Task: estimate the r²SCAN result for HfNbO6Pb2 in R3m.
Answer: enthalpy of formation -2.43 eV atom⁻¹

Task: estimate the PBEsol result for As2BGa2Sb in Imm2.
Answer: B0 78 GPa

Task: estimate the HISS result for CoB (cobalt monoboride) in Pnma.
Answer: lowest q = 0 optical phonon frequency ν_opt (minus sign if imaginary) 198.6 cm^-1

Q: What does PET-OMat-S (machine-learned potential) give for Ca8SnGeP2 in I4/mmm?
A: The mean atomic volume is 30.0 Å³/atom.

Q: What does PET-OMAD-S (machine-learned potential) give for Mg4SSe2Te in P-4m2?
A: The Voigt–Reuss–Hill shear modulus is 12.88 GPa, the polycrystalline Young's modulus (Hill) is 35.24 GPa, the elastic stiffness constant C11 is 67.00 GPa, the elastic stiffness constant C12 is 28.72 GPa, the elastic stiffness constant C13 is 40.29 GPa and the elastic stiffness constant C33 is 49.12 GPa.

Experimentally, unstrained AlN (P63mc) has a volume of 10.43 Å³/atom (diffraction).
Q: What does MEAM (force field) give for AlN (aluminium nitride) in Fm-3m (biaxially strained by -2% in the (110) plane)?
A: The mean atomic volume is 8.3 Å³/atom.

Task: estimate the r2SCAN+D3(BJ) result for MgCuZnCdSe4 in I-4.
Answer: D(E) averaged from about 0.4 eV below to about 0.4 eV above EF 0.604 states/eV per atom

Q: What does HSE06 give for V5Ga in P2/m?
A: The D(E) averaged from about 0.4 eV below to about 0.4 eV above EF is 0.590 states/eV per atom.

Task: estimate the WC result for Al5Ir4Rh in P4/m (remark: doubtful: it includes the strain energy of another functional's geometry).
Answer: enthalpy of formation -0.95 eV atom⁻¹

Q: What does r²SCAN give for Au3RbSi in R3m (biaxially strained by +0.5% in the (11-20) plane)?
A: The mean atomic volume is 23.6 Å³/atom.

Task: estimate the HSE06 result for CaS3Sn in R-3c.
Answer: lowest q = 0 optical phonon frequency ν_opt (minus sign if imaginary) -136.9 cm^-1

Q: What does SG4 give for CuNiRhZr in Pmmm (under uniaxial strain of +4.5% in the [001] direction, other dimensions fixed)?
A: The D(E) averaged from about 0.2 eV below to about 0.2 eV above EF is 0.240 states/eV per atom, the average vF is 3.439 10⁵ m/s, the strain energy is 21.00 meV atom⁻¹ and the applied uniaxial stress (σ > 0 for tension) is 10.68 GPa.